## Sc3Ni2Si3 [Cmcm]
r2SCAN results
calculated band-gap energy: 0.00 eV

## KTi2F7 [I4/mmm]
r2SCAN+U results
calculated band-gap energy: 2.29 eV

## HgPt2I6 [Pc]
r2SCAN+rVV10 results
calculated band-gap energy: 1.37 eV

## CsCuWSe4 [I-4]
r2SCAN+rVV10 results
calculated band-gap energy: 1.52 eV

## AuTe2I [Pmma]
r2SCAN+D4 results
calculated band-gap energy: 0.00 eV

## IrPSe [P213]
HSE06 results
calculated band-gap energy: 2.23 eV

## LiAgF4 [I4/mcm]
HSE06 results
calculated band-gap energy: 3.13 eV

## Zr2BSe2 [P-3m1]
r2SCAN+rVV10 results
calculated band-gap energy: 0.00 eV

## rocksalt YBi [Fm-3m]
HSE06 results
calculated band-gap energy: 0.00 eV
measured: band gap 0 eV (metallic, no gap)

## Ba3H5Cl [R3m]
HSE06 results
calculated band-gap energy: 1.90 eV

## TiS3 [P21/m]
r2SCAN+rVV10 results
calculated band-gap energy: 0.48 eV
measured: band gap 1.0 eV

## SnP2SeS5 [P1]
HSE06+D3 results
calculated band-gap energy: 2.04 eV

## ordered CuBr0.5Cl0.5 [P-4m2]
HSE06 results
calculated band-gap energy: 2.32 eV

## Cu2Mg3Ni2O8 [P-1]
r2SCAN results
calculated band-gap energy: 0.00 eV

## KCuF4 [I4/mcm]
HSE06+D3 results
calculated band-gap energy: 4.26 eV

## LaIrSb [P4/nmm], no spin
PBE results
calculated band-gap energy: 0.00 eV